Simulation summary

[HSE06] AgCFO3Sr (P-6m2), on the lattice of KSrCO3F: theoretical energy band gap = 3.23 eV
[PBEsol] Ba2CuP2Pd (P-6m2): E_form = -0.89 eV per atom
[PBEsol] ZnAl2Te4 (P-42m): wavenumber of the lowest-lying optical phonon at the Brillouin zone centre (negative if imaginary) = 59.26 cm⁻¹, mean κ_lat (T = 300 K) = 5.715 W/m-K, lattice thermal conductivity κ_⊥ (normal to c) at 300 K = 6.191 W/m-K, lattice thermal conductivity parallel to c (300 K) = 4.761 W/m-K, mean κ_lat of the monoisotopic crystal at T = 300 K = 5.904 W/m-K
[PBEsol+D3] MgZnO2 (P4/mmm), at 5 GPa: cell volume per atom = 9.1 Å³/atom
[r2SCAN] MnNiTaTi (F-43m), +1% biaxial strain in the (001) plane: cell volume per atom = 13.8 Å³/atom
[HSE06] OS7Sc4 (Cm) (remark: doubtful: it includes the strain energy of another functional's geometry): energy of mixing ΔE_mix (reference states: ScO2 and ScS2, both in space group C2/m) = 83.44 meV/atom
[PET-OMat-S (machine-learned potential)] Nb2WMoC4 (P3m1): bulk modulus B = 311 GPa
[PET-OMat-S (machine-learned potential)] NbRh2 (Cmmm): E_form = -0.48 eV per atom
[PBEsol] In2Ga2As3Sb (P3m1), -1% biaxial strain in the (0001) plane: cell volume per atom = 26.5 Å³/atom
[r2SCAN] Ga3LaPd (I4mm): theoretical energy band gap = 0.00 eV
[WC] PdTe4Ti (P-3m1), on the lattice of PtPdTe4: theoretical energy band gap = 0.00 eV
[PBEsol] Cl5Fr2NbSe (I4mm) (remark: without LO-TO splitting): ω_max(Γ) = 334 cm⁻¹
[r2SCAN+SOC] Ag2AuLa2Zn (Cm) (remark: doubtful: it includes the strain energy of another functional's geometry): energy of mixing ΔE_mix (reference states: La2AuAg3 and La2AuZn3, both in space group Pmm2) = -9.273 meV/atom
[MACE-MPA-0 (machine-learned potential)] AlAuCaSi2 (I-4m2) (remark: doubtful: it relaxed to a cell whose proportions differ from the given one's by over 8%): second-order elastic constant C11 = 147.4 GPa, second-order elastic constant C12 = 40.62 GPa, second-order elastic constant C13 = 70.47 GPa, second-order elastic constant C33 = 162.5 GPa, second-order elastic constant C44 = -0.06 GPa
[SevenNet-l3i5 (machine-learned potential)] B2NP (I-42d): bulk modulus B = 217 GPa
[PET-MAD-S 1.6+D3(BJ) (machine-learned potential)] ZnSnBr6 (R-3): E_form = -0.96 eV per atom
[r2SCAN] O4PtSr3 (I4/mmm): cell volume per atom = 15.7 Å³/atom
[r2SCAN+rVV10] Ga2In2SSeTe2 (Pm) (remark: doubtful: it includes the strain energy of another functional's geometry): E_form = -0.53 eV per atom
[r2SCAN] HfLaNbO6 (P-31c), -1% biaxial strain in the (0001) plane: energy difference ΔE with respect to the unstrained lattice = 2.706 meV/atom, avg. in-plane stress (+ = tension) = -3.043 GPa
[PBEsol] LaO2Rb (R3m): static dielectric constant = 17.9
[r2SCAN+rVV10] CuNiS2 (P-4m2): E_form = -0.26 eV per atom
[r2SCAN] AlCTi2 MAX phase: cell volume per atom = 13.9 Å³/atom
[TM] B2 RuV, +3% biaxial strain in the (110) plane: D(E) averaged from about 0.2 eV below to about 0.2 eV above E_F = 1.753 states/eV per atom, mean magnitude of the group velocity on the Fermi surface = 2.790 10⁵ m/s, energy difference ΔE with respect to the unstrained lattice = 29.61 meV/atom, avg. in-plane stress (+ = tension) = 10.62 GPa
[MACE-MPA-0 (machine-learned potential)] Na2O (Pnma): cell volume per atom = 13.8 Å³/atom; vs experiment: Na2O (Fm-3m): volume 14.25 Å³/atom (diffraction)
[PBEsol] Ge5SiN8 (R-3m): CBM effective mass = 0.40 m_0
[PET-MAD-S 1.6 (machine-learned potential)] B7Bi3P2Sb2 (R3m): cell volume per atom = 17.2 Å³/atom
[HSE06+BSE] C2HgN2S2 (C2/m), at 2 GPa: binding energy E_b of the lowest-energy direct exciton = 0.833 eV, n_BSE(589 nm) = 2.258
[PET-OMAD-S (machine-learned potential)] Cd4HgSTe4 (R3m): bulk modulus B = 43 GPa
[LDA] Y2ZrN3 (P-3m1), at 4 GPa: cell volume per atom = 12.8 Å³/atom
[BLYP] L12 Rh3Ta (Pm-3m): cell volume per atom = 15.4 Å³/atom; vs experiment: volume 14.38 Å³/atom (diffraction)
[AFQMC] zinc-blende PbTe: E_coh = 2.955 eV per atom; vs experiment: PbTe (Fm-3m): cohesive energy 465 kJ/mol (heats of formation)
[PET-MAD-S 1.6+D3(BJ) (machine-learned potential)] BiHgNaS4 (I-4): second-order elastic constant C11 = 20.37 GPa, second-order elastic constant C12 = 16.13 GPa, second-order elastic constant C13 = 14.86 GPa, second-order elastic constant C33 = 17.00 GPa, second-order elastic constant C44 = 6.17 GPa